First-principles data

SevenNet-l3i5 (machine-learned potential) run on monoclinic zirconium dioxide (space group P21/c, no. 14) finished: V/N = 12.2 A^3/atom [measured: volume 11.74 Å³/atom (diffraction)]
PBE run on HfTi3 (space group Pmmm) finished: V/N = 18.6 A^3/atom
PBE run on monoclinic InGaSb2 (space group Cm, no. 8) finished: V/N = 33.3 A^3/atom
PBEsol+D3 run on tetragonal Cs2IBr (space group P4/mmm, no. 123) finished: V/N = 41.9 A^3/atom
MEAM (force field) run on monoclinic CoFe (space group C2/m, no. 12) finished: V/N = 11.4 A^3/atom [measured: CoFe (Pm-3m): volume 11.66 Å³/atom (diffraction)]
PBEsol run on monoclinic HgZn2O3 (space group Cm, no. 8) finished: V/N = 13.4 A^3/atom
PET-OMAD-S+D3(BJ) (machine-learned potential) run on orthorhombic CdMgZn2Se2Te2 (space group Cmm2, no. 35) finished: V/N = 26.7 A^3/atom
PBEsol run on Zn3GaAlN4 (space group Cc) finished: V/N = 14.1 A^3/atom
PBE run on rhombohedral In2CO (space group R3m, no. 160) finished: V/N = 17.1 A^3/atom
PBE run on tetragonal Sr2ZrTiO6 (space group P4/mmm, no. 123) finished: V/N = 13.4 A^3/atom
PBE run on FeNiSi2 (space group P21) finished: V/N = 11.1 A^3/atom
PBE+D3(BJ) run on orthorhombic Ga5P2As3 (space group Imm2, no. 44) finished: V/N = 22.0 A^3/atom
PBE run on tetragonal Ba2ZrSnO6 (space group P4/mmm, no. 123) finished: V/N = 14.9 A^3/atom
r2SCAN run on rock-salt MgS (space group Fm-3m) finished: V/N = 17.5 A^3/atom [measured: volume 17.61 Å³/atom (diffraction)]
PBE+D3(BJ) run on rhombohedral Sc2F3Br3 (space group R3, no. 146) finished: V/N = 23.1 A^3/atom
PBEsol run on monoclinic AgGaAsBr (space group Cc, no. 9) finished: V/N = 25.9 A^3/atom
PBEsol run on monoclinic calcium acetylide-II finished: V/N = 15.5 A^3/atom [measured: CaC2 (P-1): volume 16.32 Å³/atom (diffraction)]
PBEsol run on Ti3Cr2MoN6 (space group P-6) finished: V/N = 9.6 A^3/atom
PBE+D3(BJ) run on HfSSe (space group P21/m) finished: V/N = 23.0 A^3/atom
PBE+D3 run on Sr5CdO6 (space group Pmmm) finished: V/N = 16.4 A^3/atom
r²SCAN+D3(BJ) run on monoclinic W2Se3S (space group Cm, no. 8) finished: V/N = 20.0 A^3/atom
r²SCAN+rVV10 run on trigonal W2MoO9 (space group P-3m1, no. 164) finished: V/N = 13.7 A^3/atom
PBEsol run on hexagonal TiNb4AlC2 (space group P-6m2, no. 187) finished: V/N = 14.5 A^3/atom
PET-MAD-S 1.6 (machine-learned potential) run on rhombohedral PbCdTe2 (space group R-3m, no. 166) finished: V/N = 31.5 A^3/atom